First-principles data

1. orthorhombic Cd$_2$Mg$_3$S$_3$Se$_2$ [Imm2, No. 44], +1.6% (010) biaxial strain: BEEF-vdW calculated E$_g$ 1.97 eV
2. tetragonal AgCa$_2$Ni$_4$Sb$_3$ [P$\bar{4}$m2, No. 115]: HISS+SOC density of electronic states g(E) within roughly 0.2 eV on either side of the Fermi level 0.365 states/eV per atom
3. HP1-silicon disulfide, under uniaxial strain of -3.6% in the [001] direction: HSE06+D3 maximum distance from Si to its first-shell neighbors 2.133 angstrom, average transverse strain 1.217 %
4. orthorhombic silver thioarsenate [Pmn2$_1$, No. 31], pressure: 1.5 GPa: PET-OMat-S+D3(BJ) (machine-learned potential) cell volume per atom 21.0 Å3/atom; vs expt.: Ag3AsS4 (Pmn21) at ambient pressure: volume 22.33 Å³/atom (diffraction)